DFT results

Q: What does DFT-PBEsol give for hexagonal ScLiGe (P63mc, no. 186)?
A: The bulk modulus K is 73 GPa.

Task: estimate the DFT-PBEsol result for tetragonal TaMoW2 (P4/mmm, no. 123).
Answer: bulk modulus K 284 GPa

Task: estimate the rev-vdW-DF2 result for rock-salt strontium monotelluride (Fm-3m, no. 225).
Answer: bulk modulus K 34 GPa
In experiments on SrTe (Fm-3m), the bulk modulus is 40 GPa.

Q: What does PET-OMat-S (machine-learned potential) give for tetragonal TiRuAgAl (I-4m2, no. 119)?
A: The bulk modulus K is 155 GPa.

Q: What does DFT-PBEsol give for AuCu3-type YIn3?
A: The bulk modulus K is 63 GPa.

Task: estimate the DFT-PBE result for cubic Mo (molybdenum) (Im-3m, no. 229) (at 2.5 GPa).
Answer: bulk modulus K 272 GPa
When Mo (bcc, Im-3m) at ambient pressure is measured, the bulk modulus is 263 GPa (polycrystal).

Q: What does DFT-PBEsol give for rhombohedral ordered Mg0.5Zn0.5Se (R-3m, no. 166)?
A: The bulk modulus K is 73 GPa.

Task: estimate the DFT-PBEsol result for 2H-carborundum (P63mc, no. 186) (at 10 GPa).
Answer: bulk modulus K 261 GPa
When SiC (β (cubic), F-43m) at ambient pressure is measured, the bulk modulus is 210 GPa.

Task: estimate the DFT-PBEsol result for rock-salt potassium bromide.
Answer: bulk modulus K 16 GPa
In the lab, KBr (Fm-3m) shows a bulk modulus of 14.8 GPa.

Q: What does DFT-PBEsol give for tetragonal ordered Ga0.5Al0.5Sb (P-4m2, no. 115)?
A: The bulk modulus K is 53 GPa.

Task: estimate the DFT-PBEsol result for cubic ordered Na1.75Li0.25Se (P-43m, no. 215).
Answer: bulk modulus K 27 GPa

Task: estimate the PET-OMAD-S (machine-learned potential) result for scheelite SrWO4 (I41/a).
Answer: bulk modulus K 70 GPa
In experiments on SrWO4 (I41/a), the bulk modulus is 63 GPa (scheelite, powder, ADXRD in diamond-anvil cell).

Q: What does DFT-r2SCAN give for HfZrNb2N4 (P-6m2)?
A: The bulk modulus K is 296 GPa.

Task: estimate the DFT-r2SCAN result for tetragonal TaVW2 (P4/mmm, no. 123).
Answer: bulk modulus K 255 GPa

Q: What does PET-OMAD-S (machine-learned potential) give for cubic LiGa3 (Pm-3m, no. 221)?
A: The bulk modulus K is 65 GPa.

Q: What does PET-OMAD-S (machine-learned potential) give for aurostibite (gold diantimonide) (at 8 GPa)?
A: The bulk modulus K is 123 GPa.

Task: estimate the DFT-PBEsol result for rhombohedral ZrVWC2 (R3m, no. 160).
Answer: bulk modulus K 243 GPa

Task: estimate the PET-OMAD-S (machine-learned potential) result for NbWSi4 (P4/mmm).
Answer: bulk modulus K 185 GPa

Task: estimate the DFT-PBE result for cubic Ag3Pb (Pm-3m, no. 221).
Answer: bulk modulus K 66 GPa

Q: What does DFT-PBEsol give for trigonal Ti3Ru2Os (P-3m1, no. 164)?
A: The bulk modulus K is 246 GPa.

Q: What does DFT-PBEsol give for hexagonal TaVC2 (P-6m2, no. 187)?
A: The bulk modulus K is 259 GPa.

Task: estimate the DFT-PBEsol result for rock-salt ZnTe (Fm-3m).
Answer: bulk modulus K 65 GPa
Measurements on ZnTe (cubic ZnS type, F-43m) find a bulk modulus of 51 GPa (mean cation polyhedral modulus, equals crystal's by symmetry).

Q: What does DFT-PBEsol give for beta-mercury(II) sulfide?
A: The bulk modulus K is 60 GPa.
Measurements on HgS (phase not stated) find a bulk modulus of 68.6 GPa.

Task: estimate the DFT-PBEsol result for tetragonal ordered Mg0.5Zn0.5O (P-4m2, no. 115) (-1.6% biaxial strain in the (100) plane).
Answer: bulk modulus K 141 GPa